When ordered Sc0.5In0.25Ga0.25N [C2/m] is calculated with r²SCAN, the theoretical band-gap energy is 2.13 eV. We ran SCAN on Ta2PdSb3 [P-4m2] (in the Zr2PdSb3 lattice) and found that its theoretical band-gap energy is 0.00 eV. We ran r²SCAN on Ti2GaN [R-3m] (at p = 5 GPa) and found that its lowest q = 0 optical phonon frequency ν_opt (minus sign if imaginary) is 141.6 cm⁻¹. When CaSn [Cmcm] is calculated with PET-OMAD-S (machine-learned potential), the B0 is 38 GPa. We ran HSE on Nb3Al5As [C2] and found that its B0 is 143 GPa. We ran r²SCAN on ordered In0.75Al0.25Sb0.75As0.25 [Cm] and found that its formation energy per atom is -0.29 eV atom⁻¹. We ran r²SCAN on IrCu7 [P4/mmm] and found that its density of electronic states g(E) within roughly 0.2 eV on either side of the Fermi level is 0.431 states/eV per atom. We ran GGA-PBEsol on Ba2OsBiO6 [R-3] (at p = 1.5 GPa) (remark: not the ground state) and found that its maximum local spin moment is 1.495 Bohr magnetons. When ordered LiTlS0.5Te1.5 [C2] (biaxial ε∥ = -0.5%, (001) plane) is calculated with MACE-MPA-0 (machine-learned potential) (remark: without LO-TO splitting), the highest phonon wavenumber at q = 0 (without LO–TO splitting) is 346 cm⁻¹. When Sc3Pd2Ag [P4/mmm] is calculated with HSE, the theoretical band-gap energy is 0.00 eV. We ran r²SCAN+SOC on LaPdZn2Si [Imm2] and found that its density of electronic states g(E) within roughly 0.2 eV on either side of the Fermi level is 0.470 states/eV per atom. We ran r²SCAN on La2YO3 [P-3m1] (biaxial ε∥ = -2.4%, (0001) plane) and found that its density of electronic states g(E) within roughly 0.2 eV on either side of the Fermi level is 0.451 states/eV per atom, its strain energy is 9.304 meV atom⁻¹ and its mean in-plane stress σ∥ (positive = tensile) is -4.320 GPa. We ran EAM (force field) on Al3Ni2 [Cmmm] (remark: doubtful: it relaxed to a cell whose proportions differ from the given one's by over 8%; without LO-TO splitting) and found that its highest phonon wavenumber at q = 0 (without LO–TO splitting) is 288 cm⁻¹. When Rb2KAt3 [P-3m1] is calculated with r²SCAN+SOC, the mean atomic volume is 52.6 Å3/atom. We ran LMBJ on ordered Mg0.75Hg0.25Se [P-43m] and found that its orientationally averaged effective hole mass (harmonic average) is 0.553 m_e. We ran rVV10 on AuI [Cmme] and found that its cell length a is 5.902 angstrom, its b-axis length is 6.272 angstrom, its unit-cell parameter c is 7.153 angstrom, its crystal density is 8.124 g/cm^3 and its ⟨dNN⟩ is 2.688 angstrom. In the lab, AuI (tetragonal, P42/ncm) shows a density of 8.25 g/cm³. When Ti2Ge [P-62m] is calculated with r²SCAN+SOC, the density of electronic states g(E) within roughly 0.2 eV on either side of the Fermi level is 0.562 states/eV per atom. When NaLuPoTe [P3m1] (m/n superlattice, m = 3, n = 3) is calculated with GGA-PBEsol, the mean atomic volume is 30.9 Å3/atom. When LaBr2I [R-3m] is calculated with PET-OMAD-S+D3(BJ) (machine-learned potential) (remark: without LO-TO splitting), the highest phonon wavenumber at q = 0 (without LO–TO splitting) is 170 cm⁻¹. We ran HSE on GeSe2O6 [P2_1/c] and found that its theoretical band-gap energy is 5.83 eV. In the lab, it shows a band gap of 5.27 eV (powder, optical diffuse reflectance). When Cs2CuInCl6 [Fm-3m] is calculated with r²SCAN, the mean atomic volume is 26.7 Å3/atom. When YTi2InC [P4/mmm] (in the ScTi2InC lattice) is calculated with r²SCAN+SOC, the density of electronic states g(E) within roughly 0.2 eV on either side of the Fermi level is 0.618 states/eV per atom. We ran HSE06+D3(BJ) on Sn3S2Se4 [Cm] (biaxial ε∥ = +0.5%, (001) plane) and found that its theoretical lowest direct band-gap energy E_dir is 1.506 eV. When MnCN2 [P-6m2] is calculated with r²SCAN, the c33 is 347.2 GPa, the c44 is 12.06 GPa, the max. Γ phonon freq. (computed cell) is 2232 cm⁻¹, the maximum local spin moment is 4.368 Bohr magnetons, the νH is 0.363 and the speed of sound (longitudinal, polycrystalline) is 6.516 km s⁻¹. When GaInSSe [R3m] is calculated with GGA-PBEsol, the mean atomic volume is 21.2 Å3/atom. When ordered Mg0.4Cd0.6Se0.2Te0.8 [R3m] is calculated with PET-MAD-S 1.6 (machine-learned potential), the formation energy per atom is -0.82 eV atom⁻¹. We ran r²SCAN+rVV10 on AuAs [P4/nmm] (in the InAs lattice) and found that its lowest q = 0 optical phonon frequency ν_opt (minus sign if imaginary) is -58.66 cm⁻¹. When Sr2Au4ZnGaIn2 [C222] is calculated with SOGGA, the formation energy per atom is -0.49 eV atom⁻¹. When Ta2WNi [P4/mmm] is calculated with HSE, the lowest q = 0 optical phonon frequency ν_opt (minus sign if imaginary) is 84.85 cm⁻¹. When ordered Ba0.25Ca0.75O [P6_3/mmc] is calculated with r²SCAN, the electron band mass is 0.80 m_e. We ran PET-OMAD-S (machine-learned potential) on ordered Zn0.5Hg0.5S0.5Te0.5 [Pmm2] (remark: without LO-TO splitting) and found that its highest phonon wavenumber at q = 0 (without LO–TO splitting) is 271 cm⁻¹. We ran OFR2 on ordered Mg0.5Hg0.5O [C2/c] and found that its formation energy per atom is -1.54 eV atom⁻¹.